Ba2Rh5B4 (space group Fmmm) / DFT (r2SCAN) / calculated density 8.35 g/cc / energy relative to competing phases 6 meV atom⁻¹ / energy of cohesion 5.61 eV/atom / electronic density of states at the Fermi level N(E_F) 0.44 per eV per atom
2H-MoTe2 (space group P63/mmc) / hybrid DFT (HSE06) / computed energy band gap 1.22 eV [experiment: band gap = 0.88 eV (2H, 300 K, infrared measurement at ambient conditions)]
Li₂TiCl₆ (space group C2/m, monoclinic) / r2SCAN+rVV10 / calculated density 2.40 g/cc / energy relative to competing phases -3 meV atom⁻¹ / energy of cohesion 3.78 eV/atom
LiAgF6 (space group P-31c), (0001) surface / r2SCAN+rVV10 / semilocal ionisation potential IP = E_vac − E_V 10.58 eV / electron affinity (semilocal DFT) 8.57 eV
Cu_(1−x)Zr_x (x = 0.39%) with 30 nm crystallites and Σ5(310) grain boundaries / VASP (PBEsol) with Borisov's relation / residual solute concentration in the matrix 0.014 at% / energy change on segregation -1.75 eV
SnSe, doped with 10^18.2 cm⁻³ Na, grown at 400 °C with anion share 1 / VASP (PBEsol with hybrid band edges) (remark: in holes, at the solubility limit) / doping limit in cm⁻³ (log10) 19.78
HF with O=C(O)C(F)(F)C(F)(F)F at 235 °C and 20000 Pa / B3LYP-D3(BJ) (remark: the pressure is the additive's, beside 1,000 Pa of HF) / E_saddle (helper, nitride) -0.48 eV / additive-assisted transition-state energy on oxide 0.25 eV
TaIrGe (space group F-43m), (110) surface / r2SCAN+rVV10 / semilocal ionisation potential IP = E_vac − E_V 4.93 eV / electron affinity (semilocal DFT) 3.76 eV
LiBiMgCl₆ (space group R3, rhombohedral) / r2SCAN with spin-orbit coupling / VBM spin splitting (r2SCAN) 5 meV / r²SCAN spin-splitting energy ΔE at the CBM 0.000 meV / r²SCAN conduction-band-edge Rashba constant 0.03 eV Å / valence-band-edge valley splitting calculated with r²SCAN 5 meV
Si(111) terminated with 2/3 H and 1/3 I under −1.6% strain / DFT (PBEsol) / surface grafting energy -0.270 eV per site
CeOs4P3 (space group P4/mmm) / DFT (r2SCAN) / E_f -0.52 eV/atom
W₃ReGeAs₅ (space group Cm, monoclinic) / DFT (r2SCAN) / mean atomic volume 17.2 A^3/atom
WAs₂ (tungsten diarsenide) (space group C2/m, monoclinic) / r2SCAN+rVV10 / E_f -0.10 eV/atom
HF with acetic acid, 200 °C, 15000 Pa / B3LYP-D3(BJ) (remark: the pressure is the additive's, beside 1,000 Pa of HF) / E_saddle (helper, nitride) -0.28 eV / additive-assisted transition-state energy on oxide 0.12 eV
Al Σ5(310) with Y / VASP (PBEsol) / grain boundary energy -0.276 J m-2 / work per unit area to separate the interface into two free surfaces 2.23 J m-2 / grain boundary segregation energy -1.34 eV per solute / segregation energy of the most weakly bound solute -1.34 eV
NaMoSbO₆ (space group Ima2, orthorhombic) / r2SCAN+U / E_f -1.87 eV/atom
L12 Pt₃Sn / DFT (r2SCAN) / mean atomic volume 16.3 A^3/atom [experiment: volume = 16.00 Å³/atom (diffraction)]
F-Si-CH₂-Si(O)(O)-F dimer (ε = +1%) / DFT (PBE) / strain plus steric repulsion energy 0.44 eV per dimer / ionization energy (IE) 5.22 eV
Y₄MgNi₂In (space group Amm2, orthorhombic) / DFT (r2SCAN) (remark: the magnetic order is undecided) / magnetic moment per atom 0.00 μB/atom
Na₂DyCl₅ (space group P2₁/c, monoclinic) / r2SCAN+rVV10 / calculated density 3.03 g/cc / energy relative to competing phases 36 meV atom⁻¹
SrSi (strontium monosilicide) (space group Pnma, orthorhombic), (210) slab / DFT (r2SCAN) / dissociative adsorption barrier of gas-phase NH₃ (r2SCAN) 0.02 eV / DFT-r2SCAN reaction barrier for NH₃ dissociation from the adsorbed molecular precursor 0.81 eV / DFT-r2SCAN transition-state energy for bond cleavage in NH₃ 0.02 eV / r²SCAN adsorption energy E_ads of molecularly adsorbed NH₃ -0.80 eV / r2SCAN energy of NH₃ fragments coadsorbed on neighboring sites -1.12 eV
GaAlO3 (space group R3c) / r2SCAN's harmonic phonons / ΔE_g(ZPR) at fixed lattice constants with r²SCAN phonons -536 meV / ΔE_g(300 K) at fixed lattice parameters with r2SCAN phonons -607 meV
AlVO4 (space group C2/m) / r2SCAN+rVV10 / mean atomic volume 10.5 A^3/atom
CuAl2-type Zr₂Fe / DFT (PBE) / E_f -0.15 eV/atom